2H-zinc sulfide by LDA+U => C33 168.2 GPa, C44 32.02 GPa, isotropic Poisson ratio (VRH) 0.307, longitudinal wave speed cL in a polycrystal 5.525 km s⁻¹, S-wave velocity of the polycrystalline material 2.913 km s⁻¹, elastic Debye temperature θD 371.3 K; vs expt.: C33 = 140 GPa (single crystal, ultrasonic), C44 = 28.6 GPa, Poisson's ratio = 0.31 (single crystal); ZnS (F-43m): transverse speed of sound = 2.776 km/s (295 K, Voigt-Reuss-Hill average of measured elastic constants); ZnS (sphalerite, F-43m): longitudinal speed of sound = 5.38 km/s; ZnS (zincblende, F-43m): Debye temperature = 339 K (calorimetric, low-temperature limit)
Hf2TaC3 [#164] by DFT-r2SCAN => C33 548.9 GPa, C44 225.6 GPa, ħω_p (directional average) 5.263 eV, intraband plasma frequency ωp (E ∥ ab) 5.382 eV, unscreened plasma frequency along c 5.018 eV, (ρλ)_avg over directions 14.03 10⁻¹⁶ Ω m²